First-principles data

Crystal & Space group & System & Functional & Volume [Å³/atom] & lab value \\
\hline
ZrSe3 (zirconium selenide) & Cmcm & - & rev-vdW-DF2 & 24.1 & ZrSe3 (P21/m): volume 23.74 Å³/atom (diffraction) \\
Hf2NbS5Te & Cm & - & rev-vdW-DF2 & 22.4 & - \\
Ti3Pt4Bi4 & I-42m & - & DFT (r2SCAN) & 22.9 & - \\
TaPd intermetallic & P4/nmm & -1% strain applied along the [100] axis & MS-PBEl & 16.2 & - \\